Simulation summary

PET-MAD-S 1.6 (machine-learned potential) run on Li2CuTaSe2S2 (Fmm2) finished: E_f = -1.04 eV atom⁻¹
DFT (PBEsol) run on 36H-SiC (P3m1), -0.5% biaxial strain in the (0001) plane finished: strain energy = 0.973 meV atom⁻¹, avg. in-plane stress (+ = tension) = -3.045 GPa
DFT (PBEsol) run on YB2C (Pmma), at the lattice parameters of UB2C finished: N(E) within ~0.2 eV of EF = 0.233 states/eV per atom
HSE06 hybrid DFT run on Li2YbLuF8 (I-4) (remark: 4f levels left out) finished: theoretical electronic band gap = 10.20 eV
SevenNet-0 (machine-learned potential) run on Pd4CdAg2 (Immm) finished: lowest zone-centre optic mode frequency (negative when imaginary) = 44.31 1/cm
AM05 run on BaMg2Ag3 (P4/mmm) (remark: doubtful) finished: N(E) within ~0.2 eV of EF = 0.437 states/eV per atom
r²SCAN+D3(BJ) run on C34H20F4O2 (P-1), at 3 gigapascals finished: a-axis length = 5.833 angstrom, unit-cell parameter b = 8.788 angstrom, c = 11.15 angstrom, density = 1.748 g cm⁻³, avg. NN distance rNN = 1.173 angstrom, smallest first-neighbour distance of carbon = 1.075 angstrom; vs measured: C34H20F4O2 (P-1): a = 6.081, b = 9.267 Å (single crystal, 93.1 K, single-crystal X-ray diffraction, on the paper's own axes)
HSE06 hybrid DFT run on Al4SnC2Se (P-6m2), at the lattice parameters of Sc4SnC2Se finished: N(E) within ~0.2 eV of EF = 0.186 states/eV per atom
PET-OMat-S (machine-learned potential) run on Hf3Zr3CoSb2 (P-62m) (remark: without LO-TO splitting) finished: highest optical phonon frequency at Γ = 200 1/cm
TM run on Ba4SSe3 (Cmmm) finished: volume = 35.0 Å³/atom
optPBE-vdW run on NbV4Rh (F-43m) finished: volume = 14.5 Å³/atom
r2SCAN meta-GGA run on YFeCd5 (P4/mmm), (110) in-plane biaxial strain of -1.6% (remark: not the ground state) finished: magnetic moment per atom = 0.00 μB per atom
HSE06 hybrid DFT run on In7Pb5 (Pmm2), (001) in-plane biaxial strain of +1.5% finished: theoretical electronic band gap = 0.00 eV
HSE12s run on Cu4AuSn (C2) finished: volume = 14.7 Å³/atom
PET-MAD-S 1.6+D3(BJ) (machine-learned potential) run on YAgMo2O8 (P-3m1) finished: lowest zone-centre optic mode frequency (negative when imaginary) = -45.17 1/cm
r2SCAN meta-GGA run on C6H3I3 (P212121) finished: theoretical electronic band gap = 3.36 eV
HSE06 hybrid DFT run on kesterite Cu2ZnGeS4 (I-4), -3% strain applied along the [110] axis finished: theoretical direct band gap = 1.959 eV, median optical transition energy = 6.354 eV; vs measured: unstrained Cu2ZnGeS4 (I-4): band gap = 2.11 eV (10 K, optical transmission)
HSE06 hybrid DFT run on Y5ScZn6 (Immm) finished: theoretical electronic band gap = 0.00 eV
r²SCAN+D3(BJ) run on W2MoSe6 (P-6m2) finished: theoretical direct band gap = 1.351 eV
vdW-DF-cx run on TiV2NiSi2 (R-3m), (0001) in-plane biaxial strain of -4.5% (remark: doubtful: the average over energy may be far from the value at the Fermi level itself, and can even change the other way) finished: N(E) within ~0.2 eV of EF = 0.989 states/eV per atom
r2SCAN meta-GGA run on Y4GeBiSe2 (Imma), Imma-ordered, unlike-pair fraction 62% finished: N(E) within ~0.4 eV of EF = 0.267 states/eV per atom, energy relative to the ordered P2/m structure = 12.22 meV atom⁻¹
EAM (force field) run on MoFe5 (P-62m) finished: lowest zone-centre optic mode frequency (negative when imaginary) = 75.38 1/cm
BEEF-vdW run on Nb2Co4Si3 (P-3m1), at the lattice parameters of Nb2Co4Al3 finished: N(E) within ~0.2 eV of EF = 0.674 states/eV per atom, near-EF spin polarization = -32.43 %, largest on-site spin moment = 1.134 μ_B
HSE06 hybrid DFT run on RuGe2 (P4/mmm) finished: N(E) within ~0.2 eV of EF = 0.155 states/eV per atom, mean Fermi velocity ⟨vF⟩ = 3.874 10⁵ m/s
r2SCAN meta-GGA run on MnCo2Tl3 (P4/mmm) (remark: doubtful) finished: volume = 18.2 Å³/atom
HSE06 hybrid DFT run on ordered Ta0.5Nb0.5 (P4/mmm) (remark: doubtful: it includes the strain energy of another functional's geometry) finished: energy relative to the ordered Fd-3m structure = -1.280 meV atom⁻¹
DFT (PBEsol) run on ordered Cs0.5K1.5S (Ibam) finished: energy relative to the ordered P-4m2 structure = -10.15 meV atom⁻¹
MS1 run on Rb3TaTe4 (I-43m), under biaxial strain of +3.6% in the (001) plane, other dimensions fixed finished: hole effective mass mh* harmonically averaged over directions = 1.038 m_e, strain energy = 8.722 meV atom⁻¹, avg. in-plane stress (+ = tension) = 0.814 GPa
DFT (PBEsol) run on NbCo3 (I4/mmm), at 3 gigapascals finished: volume = 11.6 Å³/atom
HSE03 run on Ti2AlC MAX phase, (10-10) in-plane biaxial strain of +3% finished: N(E) within ~0.2 eV of EF = 0.266 states/eV per atom, strain energy = 25.86 meV atom⁻¹, avg. in-plane stress (+ = tension) = 9.361 GPa
HSE06 hybrid DFT run on Ag7In (Fm-3m) finished: volume = 18.2 Å³/atom
r2SCAN meta-GGA run on cubic RbCdCl3 (Pm-3m) finished: volume = 28.4 Å³/atom; vs measured: RbCdCl3 (Pnma): volume = 26.90 Å³/atom (diffraction)